compound, space group, system, experiment, method, remark, result
GeSi7, Pmma, "neutral Si-on-Ge antisite, 32-atom cell", -, evGW0@PBEsol, -, calculated largest gap near E_F 0.756 eV; calculated HOMO-LUMO energy gap ΔE_HL 0.756 eV
Ag4CdGe2S7, Cc, -, -, r2SCAN+rVV10, -, calculated largest gap near E_F 1.172 eV; calculated HOMO-LUMO energy gap ΔE_HL 1.172 eV
Ga3N2P, I-4m2, "neutral Ga vacancy (next to 4 N), 30-atom cell", -, hybrid DFT (HSE06), -, calculated largest gap near E_F 0.924 eV; calculated HOMO-LUMO energy gap ΔE_HL 0.000 eV
Cu2ZnSnSSe3, P1, -, "Cu2ZnSn(S0.25Se0.75)4 (alloy, kesterite, I-4): optical gap = 1.1 eV (film, solar cell absorber, S/(S+Se) ratio by EDS, external quantum efficiency)", hybrid DFT (HSE06), doubtful, calculated largest gap near E_F 0.919 eV
c-Zr3N4, I-43d, "Li substituting for Zr, 1 in 12", "undoped Zr3N4 (cubic Th3P4 type, I-43d): band gap = 1.6 eV (direct; spectroscopy combined with theory, soft X-ray spectroscopy)", hybrid DFT (HSE06), doubtful, calculated largest gap near E_F 1.724 eV; total spin moment m_s of the cell 0.250 μB; maximum site-projected spin moment 0.032 μB
AuSbS2, P-1, -, -, HSE12s, -, calculated largest gap near E_F 1.263 eV; calculated HOMO-LUMO energy gap ΔE_HL 1.263 eV
2H-CuAlO2, P63/mmc, -, -, PBE0-1/3, -, calculated largest gap near E_F 5.206 eV; calculated HOMO-LUMO energy gap ΔE_HL 5.206 eV
ordered Sc0.2Al0.8N, I-4m2, -, "Sc0.2Al0.8N (wurtzite, P63mc): band gap = 5.4 eV (film, optical absorption)", hybrid DFT (HSE06), -, calculated largest gap near E_F 3.837 eV; calculated HOMO-LUMO energy gap ΔE_HL 3.837 eV
tetragonal scheelite BiVO4, -, "Zn substituting for Bi, 1 in 4", -, DFT (PBEsol), -, calculated largest gap near E_F 1.960 eV; calculated HOMO-LUMO energy gap ΔE_HL 0.000 eV
Rb2K2CdP2, R-3m, "Ba substituting for Rb, 1 in 8", -, TM, "doubtful: the cells may be in different spin or electronic states, so their differences needn't come from the stated change", calculated largest gap near E_F 0.554 eV
CsMnF4, P4/n, "neutral Mn vacancy, 24-atom cell", -, HISS, "doubtful: the cell, or its vacuum, may be too small for this result", calculated largest gap near E_F 3.589 eV; calculated HOMO-LUMO energy gap ΔE_HL 3.589 eV
Ba4B2N4O, Cmce, "Al substituting for B, 1 in 8", -, DFT (r2SCAN), -, calculated largest gap near E_F 2.497 eV; calculated HOMO-LUMO energy gap ΔE_HL 2.497 eV
KMgSbCl6, P312, "Ge substituting for Sb, 16.7% Ge", -, DFT (PBEsol), -, calculated largest gap near E_F 2.306 eV; calculated HOMO-LUMO energy gap ΔE_HL 0.247 eV
6H-SiC, P63mc, -, "band gap = 2.86 eV (6H, 298 K, indirect)", hybrid DFT (HSE06), -, calculated largest gap near E_F 2.924 eV; calculated HOMO-LUMO energy gap ΔE_HL 2.924 eV
CuCrGeS4, C2/m, "neutral S-on-Ge antisite, 28-atom cell", -, r2SCAN+rVV10, -, calculated largest gap near E_F 0.481 eV; calculated HOMO-LUMO energy gap ΔE_HL 0.481 eV
Rb4CuSi2O7, P-1, "neutral missing O atom (site 4 of 4), 28-atom cell", -, DSH, -, calculated largest gap near E_F 4.299 eV; calculated HOMO-LUMO energy gap ΔE_HL 4.299 eV; total spin moment m_s of the cell 2 μB; maximum site-projected spin moment 0.866 μB
ordered Cd0.875Hg0.125Se, P3m1, -, -, HSE03, -, calculated largest gap near E_F 0.936 eV; calculated HOMO-LUMO energy gap ΔE_HL 0.936 eV
wurtzite-stannite Cu2ZnSiS4, -, "Ge substituting for Si, 1 in 4", "undoped Cu2ZnSiS4 (orthorhombic, wurtzite-derived, Pmn21): band gap = 3.04 eV", GW (G0W0 from HSE06), -, calculated largest gap near E_F 2.428 eV; calculated HOMO-LUMO energy gap ΔE_HL 2.428 eV
BSeS, P-1, -, -, r2SCAN+D3(BJ)-ATM, -, calculated largest gap near E_F 1.990 eV; calculated HOMO-LUMO energy gap ΔE_HL 1.990 eV
chalcopyrite AgGaS2, I-42d, "B substituting for Ga, 12.5% B", undoped AgGaS2 (I-42d): band gap = 2.73 eV (direct), hybrid DFT (HSE06), -, calculated largest gap near E_F 2.391 eV; calculated HOMO-LUMO energy gap ΔE_HL 2.391 eV
orthorhombic LaScO3, Pnma, "Se substituting for O (4-fold site), 1 in 24", undoped LaScO3 (Pnma): band gap = 6.0 eV (onset of optical conductivity), B1WC, -, calculated largest gap near E_F 4.998 eV; calculated HOMO-LUMO energy gap ΔE_HL 4.998 eV
stannite Ag2ZnSnTe4, -, "Cd substituting for Zn, 1 in 4", -, hybrid DFT (HSE06), -, calculated largest gap near E_F 0.440 eV; calculated HOMO-LUMO energy gap ΔE_HL 0.440 eV
CdI2-type NiO2, -, "Hf substituting for Ni, 1 in 9", -, M11, -, calculated largest gap near E_F 7.372 eV; calculated HOMO-LUMO energy gap ΔE_HL 7.372 eV
Ba5Cr5O14, P-3m1, -, -, HSE12, not the ground state; doubtful, calculated largest gap near E_F 2.179 eV